Computed values

When cubic NaPbPt$_{6}$O$_{8}$ (No. 200) is calculated with DFT (PBEsol), the volume is 12.0 Å³/atom.
We ran DFT (r2SCAN) on BaPd2Al2 (I4/mmm) and found that its volume is 22.7 Å³/atom.
When hexagonal InAlO$_{3}$ (No. 194) is calculated with r2SCAN+rVV10, the volume is 10.8 Å³/atom.
When tetragonal Ge$_{2}$TeSe$_{2}$ (No. 129) is calculated with vdW-DF3-opt2, the volume is 25.4 Å³/atom.
When NdZn2Al2 (I4/mmm) is calculated with DFT (r2SCAN), the volume is 19.0 Å³/atom.
We ran r2SCAN+rVV10 on InSe2 (C2/m) and found that its volume is 26.1 Å³/atom.
When orthorhombic Sr$_{2}$VO$_{4}$ is calculated with r2SCAN+U, the volume is 14.7 Å³/atom. When Sr2VO4 (I4/mmm) is measured, the volume is 13.22 Å³/atom (diffraction).
We ran hybrid DFT (HSE06) on rhombohedral YAgO$_{2}$ (No. 166) and found that its volume is 16.5 Å³/atom.
We ran DFT (r2SCAN) on K8Ba4Y4Se11SI3Br (Pm) and found that its volume is 33.8 Å³/atom.
When LiNiCr(PO4)2 (Pmn21) is calculated with r2SCAN+U, the volume is 10.0 Å³/atom.
When Ba2ZrPoO6 (Fm-3m) is calculated with DFT (r2SCAN), the volume is 16.0 Å³/atom.
We ran DFT (r2SCAN) on Ti3Bi (Pm-3n) and found that its volume is 18.7 Å³/atom.
We ran hybrid DFT (HSE06) on orthorhombic BeAsP (No. 33) and found that its volume is 17.9 Å³/atom.
When L12 PdCu$_{3}$ (No. 221) is calculated with DFT (r2SCAN), the volume is 12.4 Å³/atom. Experimentally, it has a volume of 12.56 Å³/atom (diffraction).
When orthorhombic InSbO$_{4}$ (No. 65) is calculated with r2SCAN+rVV10, the volume is 12.2 Å³/atom.
We ran DFT (r2SCAN) on YSiAsO6 (P312) and found that its volume is 10.7 Å³/atom.
When monoclinic Hg$_{5}$CdS$_{6}$ (No. 5) is calculated with hybrid DFT (HSE06), the volume is 26.1 Å³/atom.
When SrI2·6H2O (P321) is calculated with r2SCAN+rVV10, the volume is 12.6 Å³/atom.
We ran DFT (r2SCAN) on hexagonal Mo$_{2}$Os$_{7}$C (No. 187) and found that its volume is 13.5 Å³/atom.
When 211 MAX phase Zr$_{2}$AlC is calculated with DFT (r2SCAN), the volume is 17.4 Å³/atom.
We ran hybrid DFT (HSE06) on Cs3LiHfO4 (P21/m) and found that its volume is 26.2 Å³/atom.
We ran DFT (r2SCAN) on rock-salt MgTe and found that its volume is 26.3 Å³/atom. Measurements on MgTe (P63mc) find a volume of 33.00 Å³/atom (diffraction).
When tetragonal KZnBiSb (No. 139) is calculated with DFT (r2SCAN), the volume is 32.4 Å³/atom.
We ran DFT (r2SCAN) on MgCuSn (F-43m) and found that its volume is 19.6 Å³/atom. Experiment gives MgCuSn (F-43m) a volume of 20.09 Å³/atom (diffraction).